Simulation summary

| Compound | Space group | Case | Method | Remark | Electron affinity [eV] | expt. |
|---|---|---|---|---|---|---|
| tetragonal germanium oxide (210) surface | - | top layer O, then O, Ge and O, from the bulk band edges | DFT-r2SCAN | - | 6.24 | - |
| Y3TaO7 (011) surface | #63 | top layer O, then 2 O, from the bulk band edges | DFT-r2SCAN | - | 2.25 | - |
| SrLaMgTaO6 (010) surface | #7 | top layer O, then O and La, from the bulk band edges | DFT-HSE06 | - | 1.62 | - |
| Cu2HgSiTeS3 (110) surface | #8 | top layer half a plane of Hg, then Te, from the bulk band edges | DFT-r2SCAN | - | 4.06 | - |
| BaSnS2 (100) surface | #14 | top layer S, then Sn and S, from the bulk band edges | DFT-HSE06 | - | 3.94 | - |
| Mg2HgZnSe4 | I-42m | (001) surface, ending in half a plane of HgZn over 2 Se, from the bulk band edges | DFT-HSE06 | - | 4.41 | - |
| FeUSe3 (010) surface | #63 | top layer half a plane of Fe, then Se, from the bulk band edges | DFT-r2SCAN | - | 5.29 | - |
| Bi2NiTiO6 (11-20) surface | #146 | top layer O, then half a plane of O and O, from the bulk band edges | DFT-HSE06 | - | 2.91 | - |
| B1 sodium bromide (210) surface | - | top layer half a plane of NaBr, then NaBr, from the bulk band edges | DFT-HSE06 | - | 1.60 | NaBr (Fm-3m): electron affinity 0.4 eV (experimental parameter quoted from the review by Poole et al.) |
| clinopyroxene manganese metagermanate (110) surface | - | top layer O, then Mn, from the bulk band edges | r²SCAN+U | - | 4.26 | - |
| barium gadolinium niobate double perovskite (001) surface | #87 | top layer GdNbO4, then O, from the bulk band edges | DFT-r2SCAN | - | 1.92 | - |
| barium oxalate (100) surface | #2 | top layer Ba, then 2 O, from the bulk band edges | DFT-HSE06 | - | 1.65 | - |
| barium magnesium fluoride (100) surface | #63 | top layer BaMgF4, then BaMgF4, from the bulk band edges | DFT-HSE06 | - | -1.09 | - |
| LaTmO3 | Pnma | (100) surface, ending in 2 O over LaO, from the bulk band edges | DFT-HSE06 | 4f levels left out | 0.11 | - |
| RbCaBr3 | Pnma | (010) surface, ending in RbBr over Br, from the bulk band edges | DFT-HSE06 | - | 0.81 | - |
| Pb2HgCrO6 (011) surface | #2 | top layer Pb (out of PbO), then O (out of PbO) and Hg, from the bulk band edges | DFT-HSE06 | - | 2.93 | - |
| yttrium aluminum monoclinic (001) surface | #14 | top layer O, then O and Y, from the bulk band edges | DFT-r2SCAN | - | 1.39 | - |
| cubic strontium stannate (110) surface | #221 | top layer half a plane of O, then SrSnO, from the bulk band edges | DFT-HSE06 | - | 4.11 | - |
| NaP15 (1-10) surface | #2 | top layer half a plane of P, then 2 P, 2 P, P, half a plane of P and 2 P, from the bulk band edges | DFT-HSE06 | - | 4.11 | - |
| Ag2CdGeS4 | Pna21 | (210) surface, ending in Ag over AgS, from the bulk band edges | DFT-HSE06 | - | 4.31 | - |
| Sr2MnO4 | I4/mmm | (110) surface, ending in half a plane of O over Sr2MnO2, from the bulk band edges | DFT-HSE06 | - | 4.22 | - |
| Sr5Al2As6 (110) surface | #55 | top layer half a plane of Sr, then Al, from the bulk band edges | r²SCAN+rVV10 | - | 2.78 | - |
| MgNi4O8 (10-14) surface | #166 | top layer half a plane of Ni, then 2 O, from the bulk band edges | DFT-HSE06 | - | 5.11 | - |
| NiRuF6 | R-3 | (0001) surface, ending in half a plane of Ni over 3 F, from the bulk band edges | DFT-HSE06 | - | 7.45 | - |
| Mn2TiS6 (0001) surface | #164 | top layer S, then Ti, from the bulk band edges | r²SCAN+rVV10 | - | 5.86 | - |
| AgMoO2(PO4) | #14 | (001) slab, top layer Ag (out of AgO2), then half a plane of O, O, 2 O (out of AgO2) and AgMo2OP, from the bulk band edges | DFT-HSE06 | - | 4.15 | - |
| Na4OI2 | I4/mmm | (001) surface, ending in I over Na, from the bulk band edges | DFT-HSE06 | - | 1.83 | - |
| CaLaPS | R3m | (10-17) surface, ending in half a plane of S over La, from the bulk band edges | DFT-HSE06 | - | 3.23 | - |
| SrV(AsO4)2 | C2/m | (11-1) surface, ending in O over As, O and O, from the bulk band edges | r²SCAN+U | - | 5.84 | - |
| C5H3ClCuNS (10-1) surface | #14 | top layer H, then SCl, H and C, from the bulk band edges | DFT-HSE06 | - | 2.87 | - |
| BaSn(PO4)2 (100) surface | #12 | top layer O, then O, from the bulk band edges | DFT-r2SCAN | - | 4.29 | - |
| C5H10ErNO8 | P21 | (001) surface, ending in HO (out of CHO) over H, C (out of CHO) and H, from the bulk band edges | DFT-HSE06 | 4f levels left out | 1.38 | - |